Computed values

r²SCAN predicts that L1₂-ordered Pt3Ag has a ρ_calc of 18.42 g/cm³, a ΔE vs. competing phases of 44 meV/atom, an atomisation energy per atom of 4.97 eV per atom and a DOS(EF) of 0.81 per eV per atom.

r²SCAN gives Cu2NiSnO4 [P2/m] a shear modulus of 50 GPa and a Young's modulus of 134 GPa.

r²SCAN predicts that monoclinic Cu2ZnGeSe2S2 [C2, monoclinic] has a net magnetization of 0.00 μB per atom.

r²SCAN gives orthorhombic CuAsTe [Pnma, orthorhombic] a compression modulus of 60 GPa.

RPBE predicts that orthorhombic PtGe2 (platinum digermanide) [Cmce, orthorhombic] (face: (1 1 1)) (remark: on (111)) has a zero-charge potential calculated with the RPBE functional of -0.30 V and a double-layer capacitance (RPBE) of 15.7 μF/cm².

r²SCAN+rVV10 gives the tetragonal Hg2SnSiAs4 (114) surface [I-4, tetragonal] a surface formation energy of 0.68 J/m^2.

r²SCAN gives the cubic Ir3Al2C (110) surface [P4_132, cubic] a surface formation energy of 1.11 J/m^2.

r²SCAN+rVV10 gives triclinic Cu3AuIn4Te8 [P1, triclinic] a compression modulus of 52 GPa.

r²SCAN gives cubic Fe10AlB3 [Fm-3m, cubic] a net magnetization of 1.67 μB per atom.

r²SCAN gives cubic Co2FeGa [Fm-3m, cubic] a ΔHf of -0.25 eV per atom. When it is measured, the formation enthalpy is -103.2 kJ/mol (powder, 298 K, high-temperature direct synthesis calorimetry).

the study of doping limits (r²SCAN+rVV10, against HSE06's band edges) predicts that hexagonal TlScS2 [P6_3/mmc, hexagonal] has an n-type Fermi-level pinning position below the conduction band edge of 0.31 eV, a p-type dopability limit above the valence band edge of -1.13 eV and a larger of the n-type and p-type doping limits of 0.31 eV.

r²SCAN gives rhombohedral Bi6IrO12 [R-3, rhombohedral] a ρ_calc of 9.44 g/cm³, a ΔE vs. competing phases of 17 meV/atom and an atomisation energy per atom of 4.07 eV per atom.

r²SCAN+rVV10 predicts that orthorhombic Ca5Ga2As6 [Pbam, orthorhombic] has a compression modulus of 56 GPa.

r²SCAN gives a dilute Os solute in MnP-type NiSi [Pnma] a solution energy of Os of -0.49 eV, a solution energy of Os at the solubility limit of 0.53 eV and a misfit volume of Os of 5.7 Å^3.

r²SCAN predicts that Zr4NiP [P4/mcc] has a degree of elongation of the equilibrium particle shape of 1, an ECS flatness of 1.044, a Wulff area ratio A_{hkl}/A_total for the dominant form of 45 %, an average surface energy γ_avg of the Wulff particle of 1.81 J/m^2, a 5 nm particle formation energy of -0.439 eV per atom and an equilibrium morphology sphericity of 0.97.

RPBE gives the (100) surface of CaIrB [Cmce] (slab: large) an energy of carbon adsorption with the revised Perdew–Burke–Ernzerhof (RPBE) functional of 2.64 eV, an energy of oxygen adsorption with the revised Perdew–Burke–Ernzerhof (RPBE) functional of -0.70 eV and a RPBE adsorption energy of C relative to that of O of 3.335 eV.

r²SCAN gives tetragonal Fe3Ni [P4/mmm, tetragonal] a max. atomic moment of 3.02 μ_B, a magnetization of 2.33 T, a magnitude of the spin polarisation of the Fermi-level density of states of 51 % and an E(lowest non-FM order) − E(FM) of 150 meV per magnetic atom.

r²SCAN predicts that rhombohedral ZrTiC2 [R-3m, rhombohedral] has a volume per atom of 11.6 Å3/atom.

r²SCAN predicts that hexagonal Hf36GaSi17C18 [P-6m2, hexagonal] (no spin) has a volume per atom of 15.5 Å3/atom.

r²SCAN+rVV10 predicts that LiMgGaF6 [P42nm] has a volume per atom of 10.4 Å3/atom.

RPA, on RPBE's structures predicts that the hexagonal Au2CdBi (10-10) surface [P-6m2, hexagonal] (sites: 1) has an adsorption energy ΔE_ads of H at the random-phase approximation (RPA) level of 0.38 eV.

r²SCAN predicts that the (102) surface of Cu14ZnIn [P4/mmm] has a surface formation energy of 1.50 J/m^2.

r²SCAN+rVV10 gives the (100) surface of Na2InAlTe4 [I-4] a surface formation energy of 0.44 J/m^2.

r²SCAN predicts that the (0001) surface of Hf6Al7 [R-3m] has a r2SCAN molecular adsorption energy of H2 of -0.41 eV.

r²SCAN, against HSE06's band edges predicts that the Cu_Sc defect in scheelite-type scandium vanadate has a donor ionization energy of 2.97 eV, an acceptor energy level EA measured from the top of the valence band of 1.39 eV and an energy separation between the deepest defect level and the nearest band edge of 1.47 eV.

r²SCAN gives the (001) face of tetragonal Sr2GeO4 (strontium orthogermanate) [I4/mmm, tetragonal] a surface formation energy of 0.68 J/m^2.

r²SCAN with the RPA's correction gives the V_Pt^0 defect in hexagonal LaPt3Ga2 [P6/mmm, hexagonal] a RPA-corrected platinum vacancy formation energy of 2.06 eV.

r²SCAN, of the electrons alone, at long wavelengths gives α-lanthanum sesquisulfide an index of refraction (n) of 2.625 and a birefringence of 0.041. Experiment gives La2S3 (γ, Th3P4-defect structure, I-43d) a refractive index of 2.8 (at 550 nm).

the study of doping limits (r²SCAN, against HSE06's band edges) gives monoclinic AgMg2InS4 [Cm, monoclinic] an n-type Fermi-level pinning position below the conduction band edge of 0.24 eV, a p-type dopability limit above the valence band edge of 0.44 eV and a larger of the n-type and p-type doping limits of 0.44 eV.

r²SCAN+rVV10 gives Y2NICl2 [C2/m] a ΔHf of -2.23 eV per atom.

r²SCAN+rVV10 predicts that tetragonal InGe2Sb [I-42d, tetragonal] has a shear modulus of 30 GPa and a Young's modulus of 77 GPa.

r²SCAN gives hexagonal HoMgCd [P-62m, hexagonal] a ΔHf of -0.29 eV per atom.